aktashite (Cu6Hg3As4S12), P_S defect (site 4 of 4), site fraction 1/12; PBEsol; lattice parameter along the a axis: 13.62 Å; lattice parameter c: 9.245 Å; average nearest-neighbor distance at the 4-coordinate dopant site: 2.297 Å; volume change per atom: 0.175 %
BaPtGe (P213); PBE; lattice parameter along the a axis: 6.849 Å; density ρ: 8.374 g/cm^3; mean nearest-neighbour distance: 2.727 Å; minimum nearest-neighbour distance: 2.465 Å [experiment: a = 6.747 Å (diffraction)]
monoclinic In3GaSe4 (Pm, no. 6), Sn_In defect (site 1 of 3), 16.7% Sn substitution; PBE+D3(BJ); lattice parameter along the a axis: 6.854 Å; lattice constant b: 3.976 Å; lattice parameter c: 8.627 Å; average nearest-neighbor distance at the 4-coordinate dopant site: 2.731 Å; volume change per atom: 0.832 %
monoclinic ZrPbSiO6 (P2, no. 3); PBEsol; lattice parameter along the a axis: 5.676 Å; lattice constant b: 6.418 Å; lattice parameter c: 5.807 Å; density ρ: 3.719 g/cm^3; mean nearest-neighbour distance: 1.779 Å; average distance from Pb to its 4 nearest neighbors: 2.041 Å
rhombohedral K2LiAlH6 (R-3m, no. 166), Cd_Li defect, site fraction 1/4; PBE; lattice parameter along the a axis: 5.675 Å; lattice parameter c: 28.15 Å; average nearest-neighbor distance at the 6-coordinate dopant site: 2.233 Å; volume change per atom: 5.184 %
orthorhombic Hf3TiO8 (Fmm2, no. 42), Ta_Hf defect (4-fold site), site fraction 1/6; PBEsol; lattice parameter along the a axis: 6.670 Å; lattice constant b: 7.467 Å; lattice parameter c: 10.34 Å; average nearest-neighbor distance at the 4-coordinate dopant site: 1.938 Å; volume change per atom: 0.626 %
TaVO5 (Pnma); r2SCAN; lattice parameter along the a axis: 11.91 Å; lattice constant b: 5.560 Å; lattice parameter c: 6.985 Å [experiment: a = 11.86, b = 5.516, c = 6.928 Å (diffraction, on the paper's own axes)]
trigonal PtSeTe (P3m1, no. 156); r2SCAN+D3(BJ); lattice parameter along the a axis: 3.902 Å; lattice parameter c: 5.117 Å